Calculated properties

InSnO₃ (space group P3̄1m, trigonal) by DFT (PBEsol) -> atomic volume 17.0 Å^3/atom
Ta₂SnO₆ (space group C2/m, monoclinic), (001) in-plane biaxial strain of -0.8% by DFT (r2SCAN) -> atomic volume 14.4 Å^3/atom; vs experiment: unstrained Ta2SnO6 (Cc): volume 12.85 Å³/atom (diffraction)
Nb₂Co₈NiTa (space group P3m1, trigonal) by DFT (PBEsol) -> atomic volume 11.7 Å^3/atom
Co₂Pd₅Ni₅ (space group C2/m, monoclinic) by DFT (PBEsol) -> atomic volume 12.3 Å^3/atom
orthorhombic-I hafnium oxide by PET-OMAD-S (machine-learned potential) -> atomic volume 10.8 Å^3/atom; vs experiment: volume 11.04 Å³/atom (diffraction)
HgPb3Se2Te2 (space group Cmmm), -2.4% biaxial strain in the (010) plane by vdW-DF2 -> atomic volume 33.8 Å^3/atom
Ag₆AsPO₈ (space group R3, rhombohedral) by DFT (PBEsol) -> atomic volume 13.8 Å^3/atom
C₁₄H₁₂Br₄ (space group P1̄, triclinic), at 1 gigapascals by rVV10 -> atomic volume 11.4 Å^3/atom; vs experiment: C14H12Br4 (P-1) at ambient pressure: volume 12.28 Å³/atom (100 K, diffraction)